Simulation summary

Compound  Space group  Case  Method  Remark  Result  experimental value
Ga5As4Sb  R3m  uniaxial [0001] strain of +1.2%  DFT-PBEsol  -  total energy per atom referenced to zero strain 1.207 meV per atom; uniaxial stress σ (positive in tension) 1.440 GPa  -
CdSnO2  I4mm  -  PBEsol+D3(BJ)  -  computed bandgap 0.76 eV  -
MgSc2Al  Fm-3m  -  DFT (LDA)  -  DOS within ~0.2 eV of E_F 0.673 states/eV per atom; average Fermi velocity 3.065 10⁵ m/s  -
CaPbTi2O6  Pmm2  -  LAK  doubtful  m_e* 1.08 mₑ  -
PbSi2C3  P3m1  -  PET-OMat-S (machine-learned potential)  -  softest optical mode frequency at q = 0 (negative if unstable) 102.7 cm^-1  -
CuBiSCl2  Cmcm  uniaxial [100] strain of -1%  DFT (LDA)  -  m_e* 0.40 mₑ  -
ZrHfMo4N6  P-3m1  uniaxial [0001] strain of -3%  DFT-PBEsol  -  average volume per atom 10.3 Å³ per atom  -
CuC5N3H4S  P2_1  P = 2 GPa  r2SCAN+D3(BJ)  -  average volume per atom 10.3 Å³ per atom  CuC5N3H4S (P21) at ambient pressure: volume = 12.08 Å³/atom (293 K, diffraction)